{"formula": "Pt2Al3", "sg": "P-3m1", "case": "+2.25% [0001]/[1-100] shear strain", "xc": "TM", "theoretical band gap [eV]": 0.00}
{"formula": "Li2HgSnS2Te2", "sg": "C2", "case": "+1.8% [010]/[001] shear strain", "xc": "hybrid DFT (HSE06)", "theoretical band gap [eV]": 1.89}
{"formula": "hexagonal tungsten disilicide", "sg": "P6222", "case": "+2% [0001] uniaxial strain, lateral dimensions fixed", "xc": "vdW-DF3-opt1", "remark": "doubtful: the gap is so narrow that the bands may be crossed or inverted", "theoretical band gap [eV]": 0.08, "observed": "WSi2 (hexagonal, P6222): band gap = 0.4 eV (film, from temperature dependence of resistivity, resistivity versus temperature)"}
{"formula": "PbGe10C3", "sg": "Imm2", "xc": "DFT (LDA)", "theoretical band gap [eV]": 0.00}
{"formula": "Mn3PbGe2", "sg": "P6/mmm", "xc": "hybrid DFT (HSE06)", "theoretical band gap [eV]": 0.00}
{"formula": "TaNiGa", "sg": "Cmcm", "case": "ε_biax = -1% in the (010) plane", "xc": "hybrid DFT (HSE06)", "theoretical band gap [eV]": 0.00}
{"formula": "YScH2ClI3", "sg": "P3m1", "xc": "DFT (r2SCAN)", "theoretical band gap [eV]": 2.37}
{"formula": "C7H3F2P", "sg": "P21/m", "xc": "HSE06+D3(BJ)", "theoretical band gap [eV]": 3.40}
{"formula": "Pd6AuAg", "sg": "P4/mmm", "case": "same cell size and shape as Pd6AuCu", "xc": "DFT (r2SCAN)", "theoretical band gap [eV]": 0.00}
{"formula": "C2Br3N", "sg": "P21/c", "case": "at 1.5 GPa", "xc": "mTASK", "theoretical band gap [eV]": 4.40}
{"formula": "Ir2CuAl4", "sg": "R-3m", "xc": "mBEEF", "theoretical band gap [eV]": 0.00}
{"formula": "FeAlPb", "sg": "I4mm", "xc": "PBEsol+DMFT", "theoretical band gap [eV]": 0.00}
{"formula": "Cd2RhAl3", "sg": "R-3m", "case": "at 10 GPa", "xc": "hybrid DFT (HSE06)", "theoretical band gap [eV]": 0.00}
{"formula": "Ca3Sc2O6", "sg": "I4/mmm", "xc": "hybrid DFT (HSE06)", "theoretical band gap [eV]": 4.42}
{"formula": "ZrSnPtSe3Te3", "sg": "Cm", "case": "ε_biax = +1.6% in the (100) plane", "xc": "rVV10", "theoretical band gap [eV]": 0.00}
{"formula": "In2Al4As5P", "sg": "P3m1", "xc": "hybrid DFT (HSE06)", "theoretical band gap [eV]": 1.47}
{"formula": "Ca2Ag5Al2", "sg": "P4/mmm", "xc": "optB88-vdW", "theoretical band gap [eV]": 0.00}
{"formula": "Sn3AsO4F3", "sg": "R3", "xc": "DSH", "theoretical band gap [eV]": 5.89}
{"formula": "CsCl-type cesium bromide", "sg": "Pm-3m", "xc": "EV93", "theoretical band gap [eV]": 5.25, "observed": "band gap = 7.3 eV"}
{"formula": "FeIrPtGa", "sg": "F-43m", "case": "same cell size and shape as FeIrNiGa", "xc": "hybrid DFT (HSE06)", "theoretical band gap [eV]": 0.00}
{"formula": "MgHg2Pb2Te5", "sg": "Imm2", "xc": "r²SCANh", "theoretical band gap [eV]": 1.23}
{"formula": "BaLaNiBiO6", "sg": "Cm", "xc": "M08-SO", "remark": "doubtful", "theoretical band gap [eV]": 2.75}
{"formula": "YAgSi", "sg": "P-62m", "xc": "DFT (LDA)", "theoretical band gap [eV]": 0.00}
{"formula": "PtPdCu3", "sg": "Imm2", "xc": "DFT (r2SCAN)", "theoretical band gap [eV]": 0.00}
{"formula": "K3NaAg2SbBi", "sg": "Pm", "case": "Pm order with 48% unlike pairs", "xc": "DFT-PBEsol", "remark": "doubtful: a label or description may not fit the structure that was computed", "theoretical band gap [eV]": 0.83}
{"formula": "niobium arsenide (NbAs)", "sg": "I41md", "xc": "HSE03", "theoretical band gap [eV]": 0.00, "observed": "band gap = 0 eV (a metal, no gap)"}
{"formula": "GeBi2S2Te2", "sg": "Pmm2", "case": "at 1 GPa", "xc": "OFR2", "remark": "doubtful: the gap is so narrow that the bands may be crossed or inverted", "theoretical band gap [eV]": 0.06}
{"formula": "C6H8N8S8", "sg": "C2/m", "case": "at 3 GPa", "xc": "r²SCAN-L", "theoretical band gap [eV]": 0.00}
{"formula": "HfZr3Ti3Mg", "sg": "P3m1", "xc": "SOGGA", "theoretical band gap [eV]": 0.00}
{"formula": "Zr6PdSe2", "sg": "P-62m", "xc": "DFT (r2SCAN)", "theoretical band gap [eV]": 0.00}
{"formula": "Zr5In", "sg": "Cmmm", "xc": "DFT (r2SCAN)", "theoretical band gap [eV]": 0.00}
{"formula": "SnS2", "sg": "Fd-3m", "case": "at 2 GPa", "xc": "DFT (r2SCAN)", "theoretical band gap [eV]": 1.47, "observed": "SnS2 (P-3m1) at ambient pressure: band gap = 2.17 eV"}